{"compound": "trigonal In2AlSb3", "space_group": "P3m1, No. 156", "system": "(11-20) slab, 6.8 Å film", "method": "DFT (PBEsol)", "γ_surf [J/m^2]": 0.49}
{"compound": "tetragonal Na2CdSnS4", "space_group": "I-42m, No. 121", "system": "(001) slab, 13.1 Å film", "method": "HSE06@PBE", "calculated Eg [eV]": 1.59}
{"compound": "Ru3Ga4", "space_group": "C2/m", "system": "Ag substituting for Ru (8-fold site), under -0.5% of biaxial strain in the (100) plane, 6.67% Ag", "method": "DFT (PBE)", "near-Fermi-level density of states (DOS, window half-width ≈ 0.4 eV) [states/eV per atom]": 0.684}
{"compound": "monoclinic FePTe3", "space_group": "C2/m, No. 12", "system": "free-standing 2D crystal, 2 layers", "method": "DFT (r2SCAN)", "remark": "doubtful", "work function [eV]": 4.85}
{"compound": "tetragonal Li4SeS", "space_group": "P4/mmm, No. 123", "method": "MS2", "atomic volume [Å³/atom]": 16.4}
{"compound": "orthorhombic TaVS5", "space_group": "Pmm2, No. 25", "system": "free-standing 2D crystal, 2 layers", "method": "PBE+D3(BJ)", "remark": "doubtful", "work function [eV]": 5.83}
{"compound": "C54 TiGe2", "space_group": "Fddd, No. 70", "system": "(100) slab, 6.2 Å film", "method": "DFT (LDA)", "near-Fermi-level density of states (DOS, window half-width ≈ 0.2 eV) [states/eV per atom]": 0.892}
{"compound": "trigonal AuCu3Sn4", "space_group": "P-3m1, No. 164", "system": "(10-10) slab, 3.6 Å film", "method": "DFT (PBEsol)", "work function [eV]": 4.38}
{"compound": "Li2CaSiO4", "space_group": "I-42m", "system": "(100) surface, 12.6 Å film", "method": "DFT (LDA)", "remark": "doubtful: the cell may not be fully relaxed", "electron affinity (EA) [eV]": 3.29}
{"compound": "cubic Rh", "space_group": "Fm-3m, No. 225", "system": "(001) slab, 9.6 Å film", "method": "DFT (PBE)", "work function [eV]": 5.08, "lab value": "Rh (Fm-3m): work function 4.98 eV (thermionic)"}
{"compound": "rutile MgF2", "system": "(001) slab, 7.5 Å film", "method": "HSE06@PBE", "calculated Eg [eV]": 8.14, "lab value": "bulk MgF2 (P42/mnm): band gap 12.2 eV"}
{"compound": "hexagonal BaAgBi", "space_group": "P63/mmc, No. 194", "system": "point defect Rb_Ba, 1 in 8", "method": "DFT (PBE)", "remark": "doubtful: it includes the strain energy of another functional's geometry", "substitutional energy [eV]": 1.54}
{"compound": "Na2MgSn", "space_group": "P63/mmc", "method": "DFT (PBEsol)", "unit-cell edge length a [Å]": 5.020, "lattice constant c [Å]": 9.959, "calculated density [g cm⁻³]": 2.888, "average nearest-neighbor distance ⟨dNN⟩ [Å]": 3.090, "minimum interatomic distance [Å]": 2.898, "lab value": "a = 5.049, c = 10.095 Å (293 K, diffraction)"}
{"compound": "Ge2SSe", "space_group": "Pmc21", "system": "sheet, 2 layers", "method": "DFT (LDA)", "remark": "doubtful", "electron affinity (EA) [eV]": 3.80}
{"compound": "SiGe", "space_group": "P-6m2", "system": "(11-20) surface, 11.7 Å film, hydrogen-capped", "method": "PBEsol0", "calculated Eg [eV]": 2.25, "lab value": "Si0.5Ge0.5 (alloy, amorphous): optical gap 1.43 eV (film, hydrogenated a-Si,Ge:H, about 50 at.% Ge, magnetron sputtered, Tauc plot)"}
{"compound": "Mg3La3TlGa2", "space_group": "P-6", "method": "DFT (PBE)", "atomic volume [Å³/atom]": 26.9}